{"formula": "Mn2CaP2", "sg": "I4/mmm, No. 139", "case": "+0.5% (001) biaxial strain", "experiment": "unstrained Mn2CaP2 (P-3m1): ordered moment = 4.2 μB (single crystal, for Mn, 6 K, single-crystal neutron diffraction)", "xc": "r2SCAN", "DOS within ~0.2 eV of E_F [states/eV per atom]": 0.541, "spin polarisation near the Fermi level [%]": -45.63, "largest atomic spin magnetic moment [μ_B]": 1.496}
{"formula": "ZnHg3Mg2S6", "sg": "P3m1, No. 156", "case": "under 2 GPa pressure", "xc": "EV93", "harmonic average of the effective mass of holes over crystal directions [m_0]": 0.478}
{"formula": "Pb2PdAgPt4", "sg": "I4/mmm, No. 139", "xc": "PET-OMAD-S (machine-learned potential)", "Voigt–Reuss–Hill shear modulus [GPa]": 43.24, "Young's modulus (Voigt–Reuss–Hill average) [GPa]": 119.1, "Hill-averaged Poisson ratio": 0.377, "v_L (polycrystal) [km/s]": 3.570, "polycrystalline shear wave velocity [km/s]": 1.587, "Debye temperature (elastic) [K]": 207.2}
{"formula": "Cu2CdGeTe4", "sg": "I-42m", "xc": "r2SCAN", "mean atomic volume [Å³/atom]": 29}
{"formula": "VCr2TiC2", "sg": "P6_3/mmc, No. 194", "xc": "PET-OMat-S (machine-learned potential)", "formation energy per atom [eV atom⁻¹]": -0.3}
{"formula": "Ti3GeN2", "sg": "P63/mmc", "case": "-1.5% biaxial strain in the (11-20) plane", "xc": "r2SCAN", "lattice parameter a [Å]": 2.979, "c lattice constant [Å]": 17.61, "volumetric mass density [g/cm³]": 5.918, "average nearest-neighbor distance [Å]": 2.176, "minimum distance from Ge to its nearest neighbors [Å]": 2.660, "longest Ge bond length in the first coordination shell [Å]": 3.037}
{"formula": "RhMgSi2", "sg": "P2_1/m, No. 11", "xc": "PBEsol", "lowest q = 0 optical phonon frequency ν_opt (minus sign if imaginary) [cm⁻¹]": 101.9}
{"formula": "NaMg2InSe4", "sg": "C2", "xc": "PBEsol", "volumetric mass density [g/cm³]": 3.718, "average nearest-neighbor distance [Å]": 2.602}
{"formula": "Cd2WNbN4", "sg": "P-6m2", "xc": "AM05", "mean atomic volume [Å³/atom]": 12}
{"formula": "K2UO4", "sg": "I4/mmm", "case": "+2% biaxial strain in the (100) plane", "xc": "HSE06", "calculated band gap E_g [eV]": 3.9}
{"formula": "Mn4FeAl2O", "sg": "P-3m1", "xc": "PBEsol", "DOS within ~0.2 eV of E_F [states/eV per atom]": 0.988, "spin polarisation near the Fermi level [%]": 13.82, "largest atomic spin magnetic moment [μ_B]": 2.339}
{"formula": "TaYN2O", "sg": "P4mm, No. 99", "xc": "LDA", "remark": "doubtful: it relaxed to a cell whose proportions differ from the given one's by over 8%", "formation energy per atom [eV atom⁻¹]": -2.2}
{"formula": "Y3Tl", "sg": "Pm-3m", "xc": "r2SCAN", "DOS within ~0.2 eV of E_F [states/eV per atom]": 1.499, "average Fermi velocity [10⁵ m/s]": 2.319}
{"formula": "Co4MoNb5", "sg": "P4/mmm, No. 123", "xc": "PBEsol", "DOS within ~0.2 eV of E_F [states/eV per atom]": 1.121}
{"formula": "GaInRh4Fe2", "sg": "P4/mmm, No. 123", "xc": "PBEsol", "DOS within ~0.2 eV of E_F [states/eV per atom]": 0.615, "spin polarisation near the Fermi level [%]": -56.72, "largest atomic spin magnetic moment [μ_B]": 3.146, "magnetocrystalline anisotropy energy (MAE, easy axis positive) [meV atom⁻¹]": -0.135, "magnetocrystalline anisotropy energy per unit volume (positive values favor an easy axis) [MJ/m³]": -1.558, "orbital moment of the most magnetic element [μ_B]": 0.071}
{"formula": "ThTlAuSe3", "sg": "Cmcm", "xc": "PBEsol", "conduction-band effective mass [m_0]": 0.41}
{"formula": "SnPtU", "sg": "P-62m, No. 189", "case": "[1-100] axis strained uniaxially by +0.5%", "xc": "PBEsol", "mean transverse normal strain [%]": -0.183}
{"formula": "Zn4Ag4ScYSr2", "sg": "C2/m, No. 12", "xc": "PBEsol", "compression modulus [GPa]": 54}
{"formula": "Zn2MgCa3N2As2", "sg": "Pm, No. 6", "xc": "PET-OMat-S (machine-learned potential)", "lowest q = 0 optical phonon frequency ν_opt (minus sign if imaginary) [cm⁻¹]": 53.20}
{"formula": "GdRbSeS", "sg": "P2/m, No. 10", "xc": "HSE06", "compression modulus [GPa]": 40}
{"formula": "ZnNa2Br4", "sg": "Cmmm, No. 65", "xc": "PBEsol", "lowest q = 0 optical phonon frequency ν_opt (minus sign if imaginary) [cm⁻¹]": 53.41}
{"formula": "Ir2ZrSiGe", "sg": "I4mm, No. 107", "xc": "PBEsol", "mean atomic volume [Å³/atom]": 16}
{"formula": "Mn3Pt", "sg": "Pm-3n", "case": "spins 120° order", "experiment": "Mn3Pt (phase not stated): ordered moment = 3 μB (for Mn, 77 K, atomically ordered)", "xc": "PBEsol", "DOS within ~0.2 eV of E_F [states/eV per atom]": 1.544, "largest atomic spin magnetic moment [μ_B]": 1.636, "energy relative to the ferromagnetically initialized state [meV per Mn atom]": -35.21}
{"formula": "NbV2Se4Te2", "sg": "P-6m2, No. 187", "xc": "PBEsol+DMFT", "largest local d moment surviving at long times in the paramagnet [μ_B]": 0.669, "largest instantaneous d-shell magnetic moment [μ_B]": 1.917, "m*/m_band": 1.427}